Computed values

Mg2HfS4 [P4_122]
functional: r2SCAN
volume: 21.4 Å³ per atom

C18H20N2Se2 [P-1]
functional: r2SCAN+rVV10
volume: 9.6 Å³ per atom
measured: volume 10.30 Å³/atom (296 K, diffraction)

La2SbO [P4/nmm]
functional: r2SCAN+rVV10
volume: 25.7 Å³ per atom

La4W3N10 [I4/mmm]
functional: r2SCAN
volume: 13.4 Å³ per atom

ZrFeIr [Imma]
functional: r2SCAN
volume: 15.9 Å³ per atom

C13H11BF2N2O [P-1]
functional: r2SCAN+rVV10
volume: 9.5 Å³ per atom

Ca2PtP2 [C2/m]
functional: r2SCAN
volume: 21.1 Å³ per atom

Hf2Co2Pt2ZnAl [P-4m2]
functional: r2SCAN
volume: 15.2 Å³ per atom